Ti2Pt2GeSi in R3m; PET-MAD-S 1.6 (machine-learned potential) (remark: without LO-TO splitting); ω_max(Γ) 329 1/cm
AlB2-type ScB2 in P6/mmm; BLYP; calculated band gap 0.0 eV; vs measured: band gap 0 eV (a metal, no gap)
Ti4C3N in R-3m, S_{N}, 1 in 4; PBE; near-Fermi-level density of states (DOS, window half-width ≈ 0.4 eV) 0.236 states/eV per atom
orthorhombic germanium monosulfide; rev-vdW-DF2; CBM effective mass 0.27 m_0
yttrium scandium nitride (YSc2N3) in Cmcm, (001) slab, 9.3 Å film; B3LYP; ionization energy 3.9 eV
ZrO2 in P42/nmc, (100) surface, 10.8 Å film; RPBE (remark: doubtful: it includes the strain energy of another functional's geometry); specific surface energy 0.7 J m⁻²; vs measured: ZrO2 (tetragonal, P42/nmc): mean surface energy 0.9 J/m² (nanostructure, surface enthalpy, nanocrystalline samples, area from XRD crystallite size, oxide melt solution calorimetry)
TiPtSe2Te2 in P3m1, sheet, 2 layers; PBE+D3(BJ) (remark: doubtful); work function 5.0 eV
TiGe2O6 in C2, (001) slab, 17.3 Å film; PBEsol; average nearest-neighbor distance 1.748 angstrom; separation of the film's two opposite outermost atomic planes 15.03 angstrom; minimum interatomic distance 1.723 angstrom
BNbO4 in I41/amd; PBE; unit-cell edge length a 6.278 angstrom; c-axis length 5.497 angstrom; mass per unit volume 5.142 g/cm³; average nearest-neighbor distance 1.575 angstrom; minimum interatomic distance 1.477 angstrom; vs measured: a = 6.214, c = 5.476 Å (diffraction), density 5.27 g/cm³ (zircon type, X-ray density)
B2 ScCu in Pm-3m, (110) surface, 18.5 Å film; PBE; near-Fermi-level density of states (DOS, window half-width ≈ 0.2 eV) 0.826 states/eV per atom
rock-salt titanium carbide; PBEsol; bulk modulus B_0 269 GPa; vs measured: bulk modulus 242 GPa (NaCl structure, from elastic constants)
LaSc2S4I in P4/mmm, Va_{Sc}×, 32-atom cell; r2SCAN (remark: doubtful); net spin magnetisation per cell 0.000 μB; largest single-site spin moment (m_max) 0.000 μB
BaCa5 in C2/m, (100) surface, 9.8 Å film; PBE; calculated band gap 0.0 eV
Si7C in C2/m, Va_{Si}× (site 1 of 7), 32-atom cell, Si-rich; optB88-vdW (remark: doubtful: it includes the strain energy of another functional's geometry); formation energy E_f 1.8 eV
rock-salt zirconium nitride in Fm-3m, (001) slab, 11.4 Å film; PBEsol; near-Fermi-level density of states (DOS, window half-width ≈ 0.2 eV) 0.330 states/eV per atom
HfTi2GeO8 in C222, Va_{O}× (next to 1 Ge, 1 Hf and 1 Ti), 36-atom cell; PBEsol; mean outward displacement of first-shell atoms from the defect site 0.043 angstrom; maximum host-atom displacement 0.495 angstrom
intermetallic Au3Mg2Zn in P-3m1; PBEsol; formation energy per atom -0.5 eV/atom
CuPt-ordered GaAlAs2, (11-20) slab, 8.0 Å film; HSE06@PBE; calculated minimum direct band gap 2.133 eV
zirconium titanium oxide (ZrTi3O8) in Cm, Zr_{Ti}× (site 2 of 3), 36-atom cell, from the pure elements; PBE (remark: doubtful: it includes the strain energy of another functional's geometry); formation energy E_f -0.7 eV
tantalum tungsten silicide (TaW3Si8) in P4/mmm; PBEsol; near-Fermi-level density of states (DOS, window half-width ≈ 0.4 eV) 0.223 states/eV per atom
barium tritelluride (BaTe3) in P-421m, (100) slab, 4.0 Å film; PBEsol; ionization energy 4.3 eV
B2 nickel monoaluminide, Zn_{Ni}, 1 in 16; PBEsol (remark: doubtful: it includes the strain energy of another functional's geometry); substitutional energy 1.5 eV
Al4P3Sb in P1, Ge_{P} (site 2 of 3), 1 in 12; r2SCAN+D3(BJ) (remark: doubtful: it includes the strain energy of another functional's geometry); substitutional energy 2.2 eV
GeO2, (101) film, about 7 Å thick, with Se for the outermost O; PBE; ionization energy 5.2 eV